How well do first-principles methods describe HfGa (Pbcm)?

Volume
- calculated, r²SCAN: 18.28 Å³/atom
- lab: 18.35 Å³/atom (diffraction)